{"formula": "cubic perovskite potassium tantalate", "case": "(001) biaxial strain, ε = -2.4%", "xc": "PBE0@PBE", "calculated smallest direct gap [eV]": 5.234, "experimental value": "unstrained KTaO3 (Pm-3m): smallest direct gap 4.35 eV (single crystal, spectroscopic ellipsometry)"}
{"formula": "B2 CoAl", "sg": "Pm-3m", "xc": "DFT (r2SCAN)", "volume [Å³ per atom]": 11.3}
{"formula": "TiSiC2", "sg": "P3m1", "xc": "DFT (PBEsol)", "remark": "doubtful", "mean electronic relative permittivity": 14.01, "long-wavelength refractive index (mean over directions)": 3.743}
{"formula": "SrAs2O6", "sg": "P-31m", "case": "lattice fixed to that of SrSb2O6", "xc": "DFT (PBEsol)", "calculated smallest direct gap [eV]": 1.824}
{"formula": "AgMo3", "sg": "P4/mmm", "xc": "DFT (PBE)", "remark": "without LO-TO splitting", "highest zone-center phonon [cm⁻¹]": 249}
{"formula": "fluorite-type LuH2", "sg": "Fm-3m", "xc": "DFT (PBEsol)", "lowest optical phonon at the zone centre (negative if imaginary) [cm⁻¹]": 996.9, "electron-phonon coupling constant λ": 0.271, "electrons' mean free path at 300 K [nm]": 11.77}
{"formula": "CsCl-type osmium monosilicide", "xc": "DFT (PBEsol)", "remark": "doubtful", "electron-phonon coupling constant λ": 0.156, "electrons' mean free path at 300 K [nm]": 42.94}
{"formula": "ordered ZnSe0.5Te0.5", "sg": "P-4m2", "case": "pressurized to 4 GPa", "xc": "DFT (PBEsol)", "volume [Å³ per atom]": 23.6}
{"formula": "wurtzite gallium nitride", "case": "(0001) biaxial strain, ε = -1.5%", "xc": "GFN1-xTB (tight binding)", "energy relative to the unstrained cell [meV/atom]": 4.027, "mean in-plane stress, positive in tension [GPa]": -3.370}
{"formula": "AuCu3-type YIn3", "case": "pressurized to 8 GPa", "xc": "DFT (PBE)", "remark": "doubtful", "mean Fermi velocity [10⁵ m/s]": 6.838}
{"formula": "HfMoCO", "sg": "P3m1", "xc": "PET-OMAD-S (machine-learned potential)", "volume [Å³ per atom]": 11.1}
{"formula": "ordered GaP0.5Sb0.5", "sg": "P3m1", "xc": "revPBE", "remark": "doubtful: it includes the strain energy of another functional's geometry", "formation energy [eV per atom]": -0.18}
{"formula": "Sc2InN3", "sg": "I4/mmm", "xc": "DFT (PBEsol)", "calculated smallest direct gap [eV]": 0.479}
{"formula": "TaNb2C3", "sg": "P-3m1", "xc": "PET-MAD-S 1.6 (machine-learned potential)", "remark": "without LO-TO splitting", "highest zone-center phonon [cm⁻¹]": 564}
{"formula": "titanium", "sg": "P6/mmm", "case": "pressurized to 4 GPa", "xc": "MEAM (force field)", "volume [Å³ per atom]": 17.1, "experimental value": "Ti (P63/mmc) at ambient pressure: volume 17.64 Å³/atom (diffraction)"}
{"formula": "Al3PSb2", "sg": "Imm2", "xc": "DFT (PBEsol)", "volume [Å³ per atom]": 26.0}
{"formula": "CaZn2Sb2", "sg": "P-3m1", "case": "pressurized to 1.5 GPa", "xc": "DFT (PBEsol)", "volume [Å³ per atom]": 24.1, "experimental value": "CaZn2Sb2 (P-3m1) at ambient pressure: volume 25.50 Å³/atom (diffraction)"}
{"formula": "O3-NaScO2", "sg": "R-3m", "case": "at 4 GPa", "xc": "DFT-LDA", "calculated smallest direct gap [eV]": 4.765}
{"formula": "YGaN2", "sg": "P3m1", "xc": "DFT (PBEsol)", "remark": "doubtful", "static dielectric constant": 14.3}
{"formula": "ordered NaI0.25Br0.75", "sg": "Pm-3m", "xc": "TPSS", "formation energy [eV per atom]": -1.59}
{"formula": "MoSeTe", "sg": "R3m", "xc": "PET-OMat-S+D3(BJ) (machine-learned potential)", "lowest optical phonon at the zone centre (negative if imaginary) [cm⁻¹]": 142.1, "mean lattice thermal conductivity at 300 K [W/(m K)]": 19.44, "lattice thermal conductivity across the c axis at 300 K [W/(m K)]": 27.37, "lattice thermal conductivity along the c axis at 300 K [W/(m K)]": 3.587, "mean lattice thermal conductivity at 300 K with a single isotope of each element [W/(m K)]": 20.96}
{"formula": "rock-salt cesium chloride", "xc": "DFT (PBE)", "remark": "without LO-TO splitting", "highest zone-center phonon [cm⁻¹]": 87, "experimental value": "CsCl (Pm-3m): highest zone-centre phonon 101 cm⁻¹ (film, far-infrared transmission)"}
{"formula": "LiMg", "sg": "P-6m2", "case": "on the lattice of LiPt", "xc": "DFT (PBEsol)", "lowest optical phonon at the zone centre (negative if imaginary) [cm⁻¹]": 212.3}
{"formula": "hexagonal rhenium diboride", "xc": "PET-OMAD-S (machine-learned potential)", "remark": "without LO-TO splitting", "highest zone-center phonon [cm⁻¹]": 766}